Computed values

Q: What does PBEsol give for RuRhNiAl (space group F-43m) (remark: without LO-TO splitting)?
A: The highest phonon wavenumber at q = 0 (without LO–TO splitting) is 333 cm-1.

Task: estimate the SevenNet-l3i5 (machine-learned potential) result for ordered LiTa0.5Nb0.5Se3 (space group R3) (remark: without LO-TO splitting).
Answer: highest phonon wavenumber at q = 0 (without LO–TO splitting) 269 cm-1

Q: What does PBEsol give for double perovskite AlLiNa2H6 (-1% strain applied along the [110] axis) (remark: without LO-TO splitting)?
A: The highest phonon wavenumber at q = 0 (without LO–TO splitting) is 1655 cm-1.

Task: estimate the PBEsol result for ZnCs4Cl6 (space group Im-3m) (pressurized to 4.5 GPa) (remark: without LO-TO splitting).
Answer: highest phonon wavenumber at q = 0 (without LO–TO splitting) 210 cm-1

Task: estimate the PBE+D3(BJ) result for Al2AsSb (space group R3m) (+0.75% biaxial strain in the (0001) plane) (remark: without LO-TO splitting).
Answer: highest phonon wavenumber at q = 0 (without LO–TO splitting) 359 cm-1

Task: estimate the rVV10 result for PbScPBr2 (space group P-6m2) (pressurized to 4.5 GPa) (remark: without LO-TO splitting).
Answer: highest phonon wavenumber at q = 0 (without LO–TO splitting) 435 cm-1

Task: estimate the PBEsol result for 2H-carborundum (space group P63mc) (+2.25% shear deformation between [0001] and [1-100]) (remark: without LO-TO splitting).
Answer: highest phonon wavenumber at q = 0 (without LO–TO splitting) 828 cm-1
In the lab, unstrained SiC (3-layer polytype, F-43m) shows a highest zone-centre phonon of 795 cm⁻¹ (Raman).

Task: estimate the PBE result for AlGa2P3 (space group I-4m2) (-2.4% isotropic strain within the (001) plane) (remark: without LO-TO splitting).
Answer: highest phonon wavenumber at q = 0 (without LO–TO splitting) 453 cm-1